compound  space group  system  theory  remark  result  observed
monoclinic WMoSe4  Cm  P = 4 GPa  optPBE-vdW  -  calculated direct band gap 1.237 eV  WMoSe4 (alloy, P63/mmc) at ambient pressure: smallest direct gap 1.6 eV (80 K, reflectance)
rhombohedral MgCdO2  R3m  -  DSH  -  calculated direct band gap 2.951 eV  -
scheelite scandium vanadate  -  -  BEEF-vdW  -  calculated direct band gap 2.319 eV  ScVO4 (I41/amd): optical gap 3.49 eV (77 K, lowest band of the luminescence excitation spectrum)
wakefieldite (yttrium orthovanadate)  -  P = 3 GPa  DD-r²SCANH  -  calculated direct band gap 5.346 eV  YVO4 (zircon, I41/amd) at ambient pressure: band gap 3.8 eV (single crystal, optical absorption and reflectance)
rhombohedral Mg3Ga2O6  R3m  -  DFT-LDA  -  calculated direct band gap 2.673 eV  -
trigonal scandium oxysulfide  P-3m1  constrained to the Sc2O2Se lattice  HSE06 hybrid DFT  -  calculated direct band gap 3.744 eV  -
tetragonal BaAg2SiSe4  I-42m  (001) biaxial strain, ε_∥ = +1.5%, ε_⊥ = 0  SCAN  -  calculated direct band gap 1.508 eV  -
orthorhombic tungsten(VI) oxide  Pbcm  ε_[100] = +0.75%, uniaxial  r2SCAN meta-GGA  -  calculated direct band gap 1.638 eV  unstrained WO3 (P21/c): smallest direct gap 3.5 eV (direct optical gap, photoelectrochemical)
tetragonal Ga4NAs2Bi  I-42m  -  HSE06 hybrid DFT  -  calculated direct band gap 0.455 eV  -
wurtzite ZnTe  P63mc  -  evGW0@PBEsol  -  calculated direct band gap 2.342 eV  ZnTe (P63mc): band gap 2.3 eV (nanostructure, micro-photoluminescence of single nanowires at room temperature)
ε-FeSi  P213  +3% biaxial strain in the (001) plane, other dimensions held  DFT-LDA  doubtful: the gap is so narrow that the bands may be crossed or inverted  calculated direct band gap 0.134 eV  unstrained FeSi (cubic FeSi (B20), P213): smallest direct gap 0.07 eV (single crystal, 7 K, spectroscopic ellipsometry)
trigonal Zn2STe  P3m1  (11-20)-plane biaxial strain: +1.2%  HSE06 hybrid DFT  -  calculated direct band gap 1.033 eV; E(ε) − E(0) 2.374 meV atom⁻¹; mean in-plane stress (negative in compression) 1.293 GPa  -
rhombohedral rubidium hexafluoroantimonate  R-3  -  GW (G0W0 from r²SCAN)  -  calculated direct band gap 10.89 eV  -
tetragonal Ag3BiS4  I-42m  -  HISS  doubtful  calculated direct band gap 0.809 eV  -
tetragonal GaAl3N4  P-4m2  (100)-plane biaxial strain: -1%  evGW0@PBEsol  -  calculated direct band gap 4.827 eV  GaAl3N4 (alloy, P63mc): band gap 5.2 eV (film, doped, 295 K, photoluminescence)
scrutinyite-type stannic oxide  -  -  DFT (PBEsol)  -  calculated direct band gap 1.260 eV  SnO2 (Pbcn): band gap 3.74 eV (film, optical transmission)
monoclinic Li2Ba2ZrS5  C2/m  (001)-plane biaxial strain: -1%  evGW0@r²SCAN  -  calculated direct band gap 2.862 eV  -
tetragonal PbMgSSe  P-4m2  -  evGW0@r²SCAN  -  calculated direct band gap 1.796 eV  -
rhombohedral bismuth oxide fluoride  R-3m  -  HSE06 hybrid DFT  -  calculated direct band gap 4.526 eV  BiOF (P4/nmm): band gap 3.6 eV (approximate value)
rhombohedral InGaAl3Sb5  R3m  -  DFT (PBEsol)  doubtful: the gap is so narrow that the bands may be crossed or inverted  calculated direct band gap 0.129 eV  -
orthorhombic zinc metasilicate  Amm2  constrained to the ZnGeO3 lattice  r2SCAN meta-GGA  -  calculated direct band gap 3.229 eV  -
monoclinic MgBeCd4Se2Te4  C2  ε_[010] = -1%, uniaxial  GLLB-SC  -  calculated direct band gap 1.818 eV  -
hexagonal CsYS2  P6_3/mmc  -  DD-r²SCANH  -  calculated direct band gap 4.444 eV  -
orthorhombic zinc silicate  Imma  -  DFT (PBEsol)  -  calculated direct band gap 2.255 eV  Zn2SiO4 (willemite, R-3): band gap 5.4 eV
rhombohedral B2AsSb  R3m  ε_[1-100] = +3%, uniaxial  GW (G0W0 from HSE06)  -  calculated direct band gap 1.903 eV  -
cubic LiZrRuAs  F-43m  constrained to the LiZrRuSb lattice  HSE06 hybrid DFT  -  calculated direct band gap 1.168 eV  -
GeSi3  P2/m  -0.5% biaxial strain in the (010) plane  r²SCAN+rVV10  -  calculated direct band gap 0.465 eV  -
TlSrFCl2  P21/m  on the lattice of TlCdFCl2  HSE06 hybrid DFT  -  calculated direct band gap 5.297 eV  -
rhombohedral YGaCO  R-3m  ε_[1-100] = -4.5%, uniaxial  HSE06 hybrid DFT  -  calculated direct band gap 2.331 eV  -
monoclinic NaLiCd2I6  Cm  -  r²SCAN0  -  calculated direct band gap 4.273 eV  -
rhombohedral aluminum monotelluride  R3m  P = 4 GPa  HSE06+D3(BJ)  -  calculated direct band gap 2.614 eV  -
cubic BaThF6  Fm-3m  -  HSE06 hybrid DFT  -  calculated direct band gap 8.363 eV  -